ScHI2 (R3m) (+1.5% shear strain between [1-100] and [0001]) was studied in HSE06+D3 (remark: doubtful), where its electron band mass equals 0.98 m_0.

Within r2SCAN, orthorhombic FePt5 (Cmmm) (no spin) (remark: doubtful: it includes the strain energy of another functional's geometry) is found to have an energy difference E − E(FM start) of 2155 meV per Fe atom.

Within r2SCAN, BaCoS2O8 (R-3) is found to have a net magnetization of 0.2 Bohr magnetons per atom.

Within PET-OMat-S (machine-learned potential), trigonal Nb2W4C3N3 (P3m1) is found to have a lowest optical phonon frequency at Γ (imaginary shown as negative) of 65.80 1/cm.

Within r2SCAN+D3(BJ), orthorhombic C2H6Cl5SeTa (Cmc2_1) (-1% biaxial strain in the (001) plane) is found to have a direction-averaged hole mass mh (harmonic mean) of 3.939 m_0, a total energy per atom referenced to zero strain of 0.219 meV/atom and an average in-plane normal stress (+ tensile, − compressive) of -0.217 GPa.

Within MACE-MPA-0+D3(BJ) (machine-learned potential), triclinic Os2Sb2TeS (P-1) (-3.6% uniaxial strain along [010], other dimensions held) is found to have a total energy per atom referenced to zero strain of 22.57 meV/atom and an axial stress under uniaxial loading (tensile positive) of -10.25 GPa.

orthorhombic Au2GaGe2 (Cmc2_1) was studied in SevenNet-l3i5 (machine-learned potential), where its polycrystalline shear modulus in the Voigt-Reuss-Hill approximation equals 10.86 GPa, its E_VRH equals 30.81 GPa, its Poisson's ratio νH in the Hill approximation equals 0.419, its longitudinal wave speed cL in a polycrystal equals 2.876 km/s, its shear sound speed (polycrystalline) equals 1.073 km/s and its elastic-constant Debye temperature TD equals 130.5 K.

Within r2SCAN+rVV10, trigonal HgBe7S5Se3 (P3m1) is found to have a cell volume per atom of 17 A^3/atom.

Within TM, tetragonal Zr5Se4 (I4/m) is found to have a cell volume per atom of 22 A^3/atom.

W4IrPt3 (Fmm2) was studied in SCAN, where its DOS within ~0.2 eV of EF equals 0.461 states/eV per atom.

ZnS (P63mc) (at 5 GPa) was studied in r2SCAN, where its electron band mass equals 0.20 m_0. Experimentally, ZnS (hexagonal (C6v)) at ambient pressure has an electron mass of 0.28 m_e (single crystal).

Within PBEsol, rhombohedral CoFe (R-3m) is found to have a net magnetization of 2.0 Bohr magnetons per atom. Experimentally, CoFe (phase not stated) has a saturation moment per atom of 2.4 μB (293 K).

cubic PuGa3 (Pm-3m) was studied in HSE06, where its DOS within ~0.4 eV of EF equals 0.582 states/eV per atom and its highest spin magnetic moment among all atomic sites equals 5.230 μ_B.

Within r2SCAN, NaCl-type YS is found to have a K0 of 100 GPa. When it is measured, the bulk modulus is 93 GPa.

rhombohedral GdAlH6 (R-3m) (on the lattice of PrAlH6) was studied in r2SCAN, where its highest spin magnetic moment among all atomic sites equals 6.758 μ_B.

Within CHGNet 0.3.0+D3(BJ) (machine-learned potential), FeSi2 (Cmce) is found to have a cell volume per atom of 12 A^3/atom. As measured, it has a volume of 12.54 Å³/atom (diffraction).